[r2SCAN] TaPdPt2 (space group Pmmn): shear modulus μ = 97 GPa, Young's modulus of elasticity = 259 GPa
[a hydrogen-like model (on r2SCAN+rVV10's band mass)] cubic SeTe3Zn4 (space group #215), interstitial Cu atom (remark: a hydrogen-like estimate): donor CTL below the CB minimum = 0.02 eV, ionisation energy of the defect's deepest level with respect to the closer band edge = 0.02 eV
[HSE06] orthorhombic LaO3Sc: average volume per atom = 13.2 Å3/atom; vs measured: volume = 13.31 Å³/atom (diffraction)
[r2SCAN] V36CrRh17C18 (space group P-6m2): computed bandgap energy = 0.00 eV
[HSE06, as a correction to r2SCAN+rVV10] AgAlTeS (space group Cc), (110) surface: HSE06 ionization potential of the most stable surface = 5.99 eV, electron affinity (EA) from the HSE06 hybrid functional = 3.56 eV
[r2SCAN+rVV10] monoclinic Ba4I3In (space group #13): net spin moment = 0.05 Bohr magnetons per atom
[the study of doping limits (r2SCAN, against HSE06's band edges)] tetragonal NdOSbZn (space group #129): upper limit of the Fermi level under n-type doping, measured down from the CBM = 0.32 eV, EF − EV at the p-type doping limit = -0.98 eV
[r2SCAN+rVV10] monoclinic Mo2O6Sc (space group #14): ΔEf = -2.62 eV/atom
[r2SCAN+U] Ni8InB15O32 (space group P1): computed bandgap energy = 3.52 eV
[optB86b-vdW] orthorhombic GeS2Sn (space group #26): average volume per atom = 22.5 Å3/atom
[r2SCAN] triclinic AuLi16S32Tl15Zn16 (space group #1): average volume per atom = 21.1 Å3/atom
[r2SCAN] hexagonal Al3CTa5 (space group #193), interstitial Co atom: binding energy (BE) of one additional Co atom = -2.54 eV, excess volume of the cell with one added Co atom over the pristine cell = 13.5 Å^3, M_tot(host cell + one Co atom) − M_tot(host cell) = 0.00 Bohr magnetons
[r2SCAN] orthorhombic Fe6Ga6Zr (space group #71): elongation of the equilibrium crystal shape = 1.01, flatness of the Wulff polyhedron = 1.02, proportion of the equilibrium particle surface occupied by the dominant facet type = 21 %, average surface energy of the equilibrium crystal shape = 1.858 J/m², ΔEf (5 nm particle) = -0.070 eV/atom, sphericity of the equilibrium crystal shape = 0.96
[HSE06] cubic O2Po (space group #225): computed bandgap energy = 2.60 eV
[HSE06] tetragonal AlGaS4Zn (space group #82): computed smallest direct gap = 4.08 eV, computed band gap with SOC = 4.05 eV
[r2SCAN] olivine Mg2O4Si (010) surface: semilocal ionisation potential IP = E_vac − EV = 7.04 eV, χ (semilocal DFT) = 1.38 eV